Computed values

Q: What does SevenNet-0 (machine-learned potential) give for SrCa5SSe3Te2 (Cm)?
A: The V/N is 29.1 A^3/atom.

Task: estimate the r2SCAN result for La<sub>2</sub>Co<sub>2</sub>B<sub>3</sub>C (P1, #1).
Answer: V/N 14.6 A^3/atom

Q: What does PBEsol give for La<sub>2</sub>Rh<sub>2</sub>Au (P4/mbm, #127)?
A: The V/N is 21.4 A^3/atom.

Task: estimate the MACE-MPA-0 (machine-learned potential) result for Zr<sub>5</sub>NbB<sub>5</sub> (C2/m, #12).
Answer: V/N 15.4 A^3/atom

Task: estimate the PET-OMAD-S (machine-learned potential) result for Hf<sub>6</sub>AlN (R-3, #148).
Answer: V/N 18.7 A^3/atom

Task: estimate the PBEsol result for BaCuBi (P-6m2, #187).
Answer: V/N 29.7 A^3/atom
In experiments on BaCuBi (P63/mmc), the volume is 30.43 Å³/atom (diffraction).

Q: What does PET-OMat-S (machine-learned potential) give for Pb<sub>2</sub>CGe (R3m, #160)?
A: The V/N is 26.1 A^3/atom.

Task: estimate the PET-OMat-S+D3(BJ) (machine-learned potential) result for NaLiC<sub>2</sub>N<sub>2</sub> (Pmc2<sub>1</sub>, #26) (remark: doubtful: it relaxed to a cell whose proportions differ from the given one's by over 8%).
Answer: V/N 18.6 A^3/atom